Computed values

Within PET-MAD-S 1.6 (machine-learned potential), CsBaHgBi [F-43m] (remark: without LO-TO splitting) is found to have a highest Γ-point phonon frequency of 79 cm-1.

Within DFT-PBEsol, PdNi₆Cu₂In₃ [P3m1] is found to have a cell volume per atom of 13.2 Å³ per atom.

cubic Hf₃N₄ [I4̄3d] was studied in DD-r2SCANH+SOC, where its calculated lowest direct band-gap energy E_dir equals 1.849 eV. As measured, it has a band gap of 1.8 eV (at an unstated temperature, by x-ray absorption and emission).

Within DFT-PBEsol, CoPdNi₂Si₄ [Pm] (-3% equibiaxial strain in (001)) is found to have a DOS near EF (about ±0.2 eV) of 0.271 states/eV per atom, a strain energy of 23.41 meV atom⁻¹ and an average in-plane stress (tensile positive) of -10.12 GPa.

Within PET-MAD-S 1.6 (machine-learned potential), Cu₂SrSnSe₄ [I4̄2m] (remark: without LO-TO splitting) is found to have a highest Γ-point phonon frequency of 239 cm-1.

Within BEEF-vdW, PtZrVTe₆ [Cm] is found to have a DOS near EF (about ±0.2 eV) of 0.501 states/eV per atom, a spin polarization near the Fermi level of 50.90 % and a maximum site-projected spin moment of 1.562 μ_B.

Within SCAN, RuGa₂ [P4/mmm] is found to have a DOS near EF (about ±0.2 eV) of 0.456 states/eV per atom and a Fermi-surface average of vF of 4.780 10⁵ m/s.

NiAg₂CuIn₂ [P3m1] (-1.5% equibiaxial strain in (0001)) was studied in OFR2, where its DOS near EF (about ±0.2 eV) equals 0.309 states/eV per atom.

MnNi₂P [P4/mmm] was studied in DFT-r2SCAN, where its DOS near EF (about ±0.4 eV) equals 0.564 states/eV per atom and its maximum site-projected spin moment equals 3.486 μ_B.

MgZrCo₂ [Fm3̄m] was studied in PET-OMat-S (machine-learned potential), where its polycrystalline longitudinal elastic wave velocity vl equals 5.731 km/s, its aggregate shear-wave velocity VS equals 3.177 km/s and its Debye temperature ΘD from the average sound velocity equals 430.7 K.

Cs₂InH₅ [P4/mmm] (uniaxial [110] strain of -1%) was studied in DFT-HSE06, where its calculated band-gap energy equals 2.50 eV.

Within PET-OMat-S (machine-learned potential), Ba₂IrNiZn₆ [R3̄m] (uniaxial [11̄00] strain of +1%) is found to have a cell volume per atom of 22.4 Å³ per atom.

GdScSi [I4/mmm] (+1.5% biaxial strain in the (001) plane) was studied in MACE-MPA-0 (machine-learned potential), where its cell volume per atom equals 23.6 Å³ per atom.

Within DFT (LDA), AlB2-type TaB₂ [P6/mmm] (+3% equibiaxial strain in (101̄0)) is found to have a DOS near EF (about ±0.2 eV) of 0.361 states/eV per atom and a Fermi-surface average of vF of 8.236 10⁵ m/s.

Within DFT-PBEsol, N-Nb2O5 [C2/m] is found to have a cell volume per atom of 14.0 Å³ per atom. Measurements on Nb2O5 (C2/c) find a volume of 11.91 Å³/atom (diffraction).

Within SG4, C6H18Si2Se [C2/c] (remark: doubtful: it includes the strain energy of another functional's geometry) is found to have a formation energy from the elements of -0.23 eV atom⁻¹.

Within PET-OMAD-S (machine-learned potential), Sc₄Li₄Te₇Se [R3m] is found to have a formation energy from the elements of -1.20 eV atom⁻¹.

Within DFT-r2SCAN, In₃GaAl₆As₆Sb₄ [C2] (uniaxial [100] strain of -1%) is found to have a cell volume per atom of 27.0 Å³ per atom.

infinite-layer LaNiO₂ was studied in DFT-HSE06, where its cell volume per atom equals 13.2 Å³ per atom.

Within WC, FePt₃ [P4/mmm] (remark: not the ground state) is found to have a cell volume per atom of 14.4 Å³ per atom. Experimentally, FePt3 (Pm-3m) has a volume of 14.42 Å³/atom (diffraction).

Ti₂Co₃Zn [R3̄m] was studied in SevenNet-l3i5 (machine-learned potential), where its cell volume per atom equals 12.9 Å³ per atom.

NaIn₃P₂Te₂ [P4̄m2] was studied in DFT-PBEsol, where its cell volume per atom equals 30.8 Å³ per atom.

Ag₅CuO₂Te [P4/mmm] was studied in MACE-MPA-0 (machine-learned potential), where its isotropic shear modulus μ (Hill approximation) equals 4.63 GPa, its Hill-averaged Young's modulus equals 13.54 GPa, its second-order elastic constant C11 equals 77.52 GPa, its second-order elastic constant C12 equals 46.57 GPa, its second-order elastic constant C13 equals 51.06 GPa and its second-order elastic constant C33 equals 66.31 GPa.

Within mBEEF, Au₄CoSn₂S₇ [C2] (remark: not the ground state; doubtful) is found to have a directional harmonic mean hole mass ⟨1/mh*⟩⁻¹ of 2.231 m_e.

C₄O₂S₄ [P2₁/c] was studied in r2SCAN+D3(BJ)-ATM, where its me* equals 2.25 m_e.

Within DFT-HSE06, Ba2InBi5 [I4mm] (-1.2% uniaxial strain along [110]) is found to have a cell volume per atom of 34.0 Å³ per atom.

Within DFT-PBEsol, Co3Pt2Cu [C2/m] (-1.5% biaxial strain in the (001) plane) is found to have a DOS near EF (about ±0.2 eV) of 0.838 states/eV per atom, a spin polarization near the Fermi level of -60.09 %, a maximum site-projected spin moment of 1.781 μ_B, a strain energy of 6.806 meV atom⁻¹ and an average in-plane stress (tensile positive) of -5.791 GPa.

Within r2SCAN50, chalcopyrite ZnSiP2 [I-42d] (-0.8% biaxial strain in the (001) plane) is found to have a calculated lowest direct band-gap energy E_dir of 4.205 eV. When unstrained ZnSiP2 (I-42d) is measured, the smallest direct gap is 2.96 eV (300 K, electroreflectance).

Au₃Ag₂Zn [Cmmm] (uniaxial [100] strain of -1.5%) was studied in DFT-r2SCAN, where its cell volume per atom equals 16.9 Å³ per atom.

TiRuSi [Pnma] (uniaxial [010] strain of -2%) was studied in DFT-HSE06, where its calculated band-gap energy equals 0.00 eV.

Na₂MnSnSe₄ [I4̄] (uniaxial [001] strain of +1.2%) was studied in PET-OMat-S (machine-learned potential) (remark: doubtful: it relaxed to a cell whose proportions differ from the given one's by over 8%), where its strain energy equals 0.060 meV atom⁻¹ and its tension-positive uniaxial stress equals 0.056 GPa.

Cu₄AgAl₅ [P4/mmm] (uniaxial [110] strain of -2.4%) was studied in DFT-r2SCAN, where its cell volume per atom equals 13.7 Å³ per atom.